crystal  space group  case  theory  remark  result  experiment
LuO7Si2Y  C2, No. 5  +0.8% [001] uniaxial strain  PET-MAD-S 1.6 (machine-learned potential)  -  cell volume per atom 12.8 Å3/atom  -
B2NP  P3m1, No. 156  +1% [0001] uniaxial strain  r²SCAN  -  computed bandgap energy 0.62 eV  -
Cu2SeTe  P-6m2, No. 187  -1.6% [0001] uniaxial strain  GGA-PBEsol  without LO-TO splitting  highest optical phonon frequency at Γ 203 1/cm  -
Al2In3P5  R3m, No. 160  +1.6% [0001] uniaxial strain  MACE-MPA-0 (machine-learned potential)  -  cell volume per atom 24.3 Å3/atom  -
CHfN2Zr2  I4/mmm, No. 139  fixed Ti2HfCN2 cell  GGA-PBE  -  D(EF) 0.245 states/eV per atom  -
BaSnO2  P4mm  on the lattice of PbSnO2  rVV10  without LO-TO splitting  highest optical phonon frequency at Γ 435 1/cm  -
BiO2Rb  R-3m, No. 166  -  GGA-PBE  -  lowest optical phonon frequency at Γ (imaginary shown as negative) -75.70 1/cm  -
In2SeTe  -  two-dimensional (2D) nanosheet, -2% in-plane uniaxial strain perpendicular to the shortest lattice vector  r²SCAN  -  E(ε) − E(0) 2.334 meV/atom; in-plane uniaxial stress (+ tensile, − compressive) -0.991 N/m  -
BiHfKO6Sr  F-43m, No. 216  +1.5% (001) biaxial strain  r²SCAN  doubtful  average electron effective mass 0.36 m0  -
Cr3O8Sr2  C2/m, No. 12  -  PBE+U  -  cell volume per atom 13.2 Å3/atom  -
TaP  P-6m2  -  GGA-PBE  -  crystal density 11.02 g/cc; mean nearest-neighbor separation 2.543 Å; a-axis lattice constant 3.324 Å; c-axis lattice parameter 3.338 Å; Ta-site bond length averaged over the 6 nearest neighbours 2.543 Å  TaP (NbAs type, I41md): density = 10.9 g/cm³
tetragonal germania  -  under 15 GPa  r2SCANh  -  computed bandgap energy 4.08 eV  GeO2 (rutile, P42/mnm) at ambient pressure: band gap = 4.68 eV
Mn2PdZn  P4/mmm  -  AM05  not the ground state  N(E) within ~0.2 eV of EF 0.655 states/eV per atom; average band velocity magnitude at EF 4.144 10⁵ m/s; electron spin polarization in an energy window around EF -42.92 %; max. atomic spin moment ms 3.599 μB  -
MoReS3Se  -  two-dimensional (2D) nanosheet  GGA-PBE  doubtful  workfunction 4.58 eV  -
Ge5Sn3  Pm, No. 6  (001) biaxial strain, ε∥ = +1%, ε⊥ = 0  r²SCAN  -  N(E) within ~0.2 eV of EF 0.089 states/eV per atom; E(ε) − E(0) 1.912 meV/atom; mean in-plane stress (negative in compression) 1.268 GPa  -
AlGaIn2S6  P-6m2, No. 187  -  GGA-PBEsol  -  average electron effective mass 0.09 m0  -
SiSn  Pmma, No. 51  -  LDA  -  lowest optical phonon frequency at Γ (imaginary shown as negative) 29.21 1/cm  -
BZO  P63/mmc, No. 194  -  GGA-PBEsol  -  cell volume per atom 15.2 Å3/atom  BaZrO3 (Pm-3m): volume = 14.73 Å³/atom (diffraction)
Zn3In2S6  P3m1  +1.5% uniaxial strain along [1-100]  HSE  -  computed bandgap energy 0.83 eV  unstrained Zn3In2S6 (P3m1): band gap = 2.8 eV (optical absorption)
Ga2Ge2Te5  P-3m1, No. 164  -  PET-MAD-S 1.6 (machine-learned potential)  doubtful: it includes the strain energy of another functional's geometry  enthalpy of formation -0.15 eV per atom  -
FeMnNi2  Pmmm, No. 47  +2% (100) biaxial strain  MEAM (force field)  -  cell volume per atom 11.9 Å3/atom  -
cadmium sulphide  P63mc, No. 186  under 0.5 GPa  GGA-PBE  -  change in cell volume -0.933 %  -
C5Hf4W  R-3m, No. 166  -  LDA  doubtful: it includes the strain energy of another functional's geometry  enthalpy of formation -0.87 eV per atom  -
Ge2O8SiZr  Cmmm, No. 65  -  GGA-PBEsol  -  cell volume per atom 9.8 Å3/atom  -